When HfTiO4 (orthorhombic alpha-PbO2 type, disordered, Pbcn) is measured, the formation enthalpy is -2034 kJ/mol (powder, 298 K, oxide-melt solution calorimetry with tabulated oxide enthalpies). With r2SCAN+D3(BJ)-ATM, we obtain for HfTiO₄ (space group Cmmm, No. 65) an enthalpy of formation of -3.53 eV/atom.
Calculations on Pb2Ga2Te5 (space group P-3m1) with rVV10 yield an enthalpy of formation of -0.21 eV/atom.